Simulation summary

Within r²SCAN, TiTaIrPt5 (space group P4/mmm) is found to have a cell volume per atom of 15.2 Å³/atom.
Rb2PdH4 (space group I4/mmm) was studied in HSE06, where its calculated band gap equals 3.83 eV.
Within r²SCAN, IRaTe (space group P4bm) (gap: own, wavelength: 589, thickness: 500) is found to have a calculated offset of the absorption edge above E<sub>g</sub> of 0.05 eV, a calculated Kane energy parameter of the lowest vertical band-to-band transition of 0.63 eV, a refractive index n (λ = 589 nm) of 2.23 and a birefringence value (Δn) at λ = 589 nm of 0.151.
HgPbSiTe<sub>4</sub> (space group I-4) was studied in r2SCAN+rVV10, where its magnetic moment equals 0.00 Bohr magnetons per atom.
Ga<sub>3</sub>Na<sub>3</sub>S<sub>4</sub> (space group C2/m) (gap: HSE06, wavelength: 1550, thickness: 500) was studied in r²SCAN, where its calculated Kane energy parameter of the lowest vertical band-to-band transition equals 0.00 eV.
Within r2SCAN+rVV10, CrLiO<sub>4</sub>Rb (space group P31c) is found to have a cell volume per atom of 16.0 Å³/atom. When CrLiO4Rb (P63) is measured, the volume is 16.92 Å³/atom (diffraction).
AlLiMgPd (space group P4/nmm) was studied in r²SCAN, where its formation energy equals -0.57 eV/atom.
AuLi<sub>2</sub>Zn (space group F-43m) was studied in r²SCAN, where its cell volume per atom equals 14.6 Å³/atom.